Calculated properties

* rhombohedral NiLiF3 (R-3), neutral nickel vacancy (site 2 of 2), 40 atoms per supercell: r2SCAN theoretical largest energy gap near the Fermi level 2.155 eV, theoretical occupied-unoccupied gap 0.000 eV
* cubic Ru2MnSb (Fm-3m): TM density of states within about 0.4 eV of the Fermi energy 0.559 states/eV per atom, spin polarisation of the electronic states near the Fermi level 91.85 %, largest atomic spin magnetic moment 3.485 μB [observed: ordered moment 4.4 μB (for Mn, neutron diffraction)]
* (100) monoclinic SrSiAs2O8 surface (C2/m), slab thickness = 3.9 Å: r2SCAN nearest-neighbor distance averaged over all atoms 1.753 Å, separation of the film's two opposite outermost atomic planes 3.081 Å, minimum atomic pair distance r_min 1.651 Å
* Bi2Te2S (P-1), neutral Te-on-Bi antisite (6-fold site), 30-atom cell: PBEsol (remark: doubtful) total magnetization of the cell 0.188 μB, largest atomic spin magnetic moment 0.031 μB